Calculated properties

AlSCl (R3m), [11-20] axis strained uniaxially by +0.8%
functional: HSE06+D3
mean transverse strain: -0.175 %

Al5N3PAs (R3m), pressurized to 5 GPa
functional: mBEEF
calculated band gap: 0.0 eV

Ga2S2Te (R-3m), -1% (0001) biaxial strain
functional: LDA
volume: 20 Å³/atom

ordered Cd0.5Hg0.5S0.25Te0.75 (P3m1), +0.5% (0001) biaxial strain
functional: PBEsol
volume: 32 Å³/atom

PtRe3 (Pm-3m)
functional: PBEsol
formation energy: -0.1 eV/atom

CdAuKS2 (P2/c), [100] axis strained uniaxially by -0.5%
functional: r2SCAN
calculated band gap: 2.4 eV

V2LaSi2C (P4/mmm)
functional: PET-MAD-S 1.6 (machine-learned potential)
volume: 15 Å³/atom

CoRuMo (P2_1/m)
functional: MACE-MPA-0 (machine-learned potential)
volume: 13 Å³/atom

GaPtMg (I4mm)
functional: SCAN+rVV10
volume: 15 Å³/atom

ZnIrFeTi (F-43m), ferromagnetic alignment
functional: LDA
volume: 13 Å³/atom

Ga3Zn (P4/mmm), [110] axis strained uniaxially by +1.5%
functional: rMGGAC
remark: doubtful: the run may have ended in a false, metastable or unconverged electronic or spin state
density of states within about 0.2 eV of the Fermi level: 0.371 states/eV per atom
mean Fermi velocity: 12.66 10⁵ m/s

SrMnIn3 (Pm-3m), -1% uniaxial strain along [001]
functional: LDA
largest spin moment on one atom: 1.919 μB
energy relative to the unstrained cell: 1.362 meV/atom
uniaxial stress, positive in tension: -1.810 GPa

Zn4Cu3Mn (P4/mmm)
functional: r2SCAN
remark: doubtful: it relaxed to a cell whose proportions differ from the given one's by over 8%
volume: 13 Å³/atom

AgAuBr5 (C2/m)
functional: r2SCAN
remark: doubtful: the cells may differ in a second way, such as a distortion that only some of them made, so their differences needn't come from the stated change
density: 5.009 g/cm³

Al5B2P2As5 (R3m), +3% (0001) biaxial strain
functional: r2SCAN
strain normal to the (0001) plane: -1.262 %

cubic TaNaO3
functional: PBEsol+SOC
remark: doubtful
hole mass (harmonic mean over directions): 1.607 m_e

V5S4 (I4/m), [001] axis strained uniaxially by +1%
functional: r2SCAN
volume: 14 Å³/atom
observed: unstrained V5S4 (I4/m): volume 14.47 Å³/atom (diffraction)

In3La (Pm-3m), in the unit cell of CaIn3
functional: PBEsol
lowest optical phonon at the zone centre (negative if imaginary): 82.70 cm⁻¹

CaSc2In4 (I4/mmm)
functional: PET-OMat-S (machine-learned potential)
shear modulus (Hill average): 29.90 GPa
Young's modulus (Hill average): 75.18 GPa
elastic constant C11: 86.65 GPa
elastic constant C12: 42.00 GPa
elastic constant C13: 32.23 GPa
elastic constant C33: 80.29 GPa

GaCuSr (P6_3/mmc)
functional: HSE06
remark: without LO-TO splitting
highest zone-center phonon: 166 cm-1

AuKC2N2 (R-3m)
functional: HSE06
remark: doubtful: two programs disagree under PBEsol
lattice constant a: 4.331 Å
lattice constant c: 27.52 Å
mean distance from the Au site to its 2 nearest neighbours: 1.976 Å

C2H7N3O2 (P-1), -2.4% (010) biaxial strain
functional: HSE06+D3
calculated band gap: 5.1 eV

ordered Hf0.5Zr0.5In0.5Al0.5 (P4mm)
functional: PET-OMAD-S (machine-learned potential)
bulk modulus: 106 GPa

Li2MoO4 (Fd-3m)
functional: PBEsol
remark: without LO-TO splitting
highest zone-center phonon: 891 cm-1